Eu4OI6 (P63mc): calculated and measured properties

Lattice constant c. Calculations give 8.146 Å with PBE+U. Measurements give 8.034 Å (single crystal, 293 K, single-crystal X-ray diffraction) and 7.996 Å (293 K, diffraction).

Volume. Calculations give 33.44 Å³/atom with r2SCAN+rVV10 and 35.81 Å³/atom with PBE+U. Measurements give 34.07 Å³/atom (293 K, diffraction).

Lattice constant a. Calculations give 10.57 Å with PBE+U. Experiment gives 10.403 Å (single crystal, 293 K, single-crystal X-ray diffraction).